In the lab, Dy2Ba3P4S16 (Pbcn) shows a = 19.112, b = 10.265, c = 12.602 Å (293 K, diffraction, on the paper's own axes). Calculations on Dy<sub>2</sub>Ba<sub>3</sub>P<sub>4</sub>S<sub>16</sub> [Pbcn] with DFT-LDA yield a length of lattice vector a of 18.621 Å, a length of lattice vector b of 10.042 Å and a c-axis lattice parameter of 12.338 Å.
In experiments on Al2Gd (Fd-3m), a = 7.9 Å (Cu2Mg type). With PBE0, we obtain for cubic Laves phase Al<sub>2</sub>Gd a length of lattice vector a of 7.898 Å.
Experimentally, Ta4CaO11 (P6322) has a = 6.23, c = 12.22 Å (calciotantite). Calculations on calciotantite (Ta<sub>4</sub>CaO<sub>11</sub>) with HSE06 hybrid DFT yield a length of lattice vector a of 6.213 Å and a c-axis lattice parameter of 12.270 Å.
In the lab, CuBaSF (P4/nmm) shows a = 4.123, c = 9.033 Å. With PBE+D3, we obtain for CuBaSF [P4/nmm] a length of lattice vector a of 4.063 Å and a c-axis lattice parameter of 9.009 Å.
As measured, Fe2Ta (P63/mmc) has a = 4.81, c = 7.86 Å (C14). Calculations on Fe<sub>2</sub>Ta [P6<sub>3</sub>/mmc] with DFT-LDA yield a length of lattice vector a of 4.660 Å and a c-axis lattice parameter of 7.635 Å.
In experiments on Pd2Ge (P-62m), a = 6.673, c = 3.386 Å (Fe2P type). Calculations on hexagonal Pd<sub>2</sub>Ge [P-62m] with revPBE yield a length of lattice vector a of 6.794 Å and a c-axis lattice parameter of 3.535 Å.
In experiments on IrSb3 (Im-3), a = 9.253 Å (skutterudite, 298 K). Calculations on skutterudite IrSb<sub>3</sub> with optB86b-vdW yield a length of lattice vector a of 9.347 Å.
In the lab, Cr2AlC (P63/mmc) shows a = 2.86, c = 12.82 Å (H phase). Calculations on Cr2AlC MAX phase [P63/mmc] with HSE06+D3 yield a length of lattice vector a of 2.831 Å and a c-axis lattice parameter of 12.848 Å.
Experimentally, Be2SiO4 (R-3) has a = 12.472, c = 8.252 Å (phenacite, 298 K, X-ray diffraction). With PBE+D3, we obtain for Be<sub>2</sub>SiO<sub>4</sub> [R-3] a length of lattice vector a of 12.494 Å and a c-axis lattice parameter of 8.265 Å.
In the lab, MgF2 (P42/mnm) shows a = 4.623, c = 3.052 Å (tetragonal, 298 K). With revPBE+D3, we obtain for rutile MgF2 [P42/mnm] a length of lattice vector a of 4.677 Å and a c-axis lattice parameter of 3.094 Å.
With revPBE+D3, we obtain for CdK<sub>3</sub>B<sub>5</sub>O<sub>10</sub> [P2<sub>1</sub>/c] a length of lattice vector a of 7.616 Å, a length of lattice vector b of 19.230 Å, a c-axis lattice parameter of 8.429 Å and a unit-cell angle β of 119.79 °.
Experimentally, C (P63/mmc) has a = 2.461, c = 6.703 Å (graphite). With rVV10, we obtain for 2H graphite (C) a length of lattice vector a of 2.469 Å and a c-axis lattice parameter of 6.711 Å.